DFT results

InSeBr (indium selenide bromide) (space group No. 156) | HSEsol | theoretical smallest valence-to-conduction band gap at the same k-point: 2.518 eV
InAl$_{7}$As$_{7}$Bi (space group No. 8) | GW (G₀W₀@r2SCAN) | theoretical smallest valence-to-conduction band gap at the same k-point: 1.445 eV
AgLi$_{2}$IrH$_{6}$ (space group No. 164), +0.5% biaxial strain in the (0001) plane | HSEsol | theoretical smallest valence-to-conduction band gap at the same k-point: 3.689 eV
Sr3WO6 (space group Fm-3m), at 3 GPa | vdW-DF | theoretical smallest valence-to-conduction band gap at the same k-point: 2.942 eV
KNaBeGeCl6 (space group R3), +2% biaxial strain in the (0001) plane, other dimensions held | DD-r2SCANH | theoretical smallest valence-to-conduction band gap at the same k-point: 7.263 eV
C26H18Se2 (space group P-1), at 4 GPa | MGGAC | theoretical smallest valence-to-conduction band gap at the same k-point: 2.102 eV
SnPt$_{4}$S$_{10}$ (space group No. 12), at 3 GPa | HSE06+D3(BJ) | theoretical smallest valence-to-conduction band gap at the same k-point: 1.382 eV
SnPt$_{2}$SSe$_{5}$ (space group No. 156), -3.6% biaxial strain in the (0001) plane | r2SCAN+D3(BJ) | theoretical smallest valence-to-conduction band gap at the same k-point: 1.257 eV
Sr$_{2}$CuO$_{2}$I (space group No. 166) | HSE06 | theoretical smallest valence-to-conduction band gap at the same k-point: 4.215 eV
Mg10N4SeS3 (space group P1) | r2SCAN | theoretical smallest valence-to-conduction band gap at the same k-point: 1.927 eV
SnGeO2 (space group Pc), -0.5% biaxial strain in the (010) plane | r2SCAN+rVV10 | theoretical smallest valence-to-conduction band gap at the same k-point: 2.449 eV
Cs2CaSnO4 (space group P2/m) | DD-RSH-CAM | theoretical smallest valence-to-conduction band gap at the same k-point: 4.769 eV
Hf$_{4}$SnS$_{9}$Se (space group No. 156), at 8 GPa | HSE06+D3 | theoretical smallest valence-to-conduction band gap at the same k-point: 2.120 eV | hole eff. mass (directional harmonic avg.): 0.350 m_e
CClP (space group I4mm), at 1.5 GPa | r2SCAN+D3(BJ) | theoretical smallest valence-to-conduction band gap at the same k-point: 3.069 eV
Mg$_{3}$Nb$_{6}$O$_{11}$ (space group No. 164), +0.75% biaxial strain in the (10-10) plane | GW (G₀W₀@r2SCAN) | theoretical smallest valence-to-conduction band gap at the same k-point: 1.649 eV
2H-MoTe2 (space group P63/mmc), +4.5% shear strain between [11-20] and [0001] | rVV10 | theoretical smallest valence-to-conduction band gap at the same k-point: 0.928 eV; vs observed: unstrained MoTe2 (P63/mmc): smallest direct gap 1.03 eV (room-temperature photoluminescence)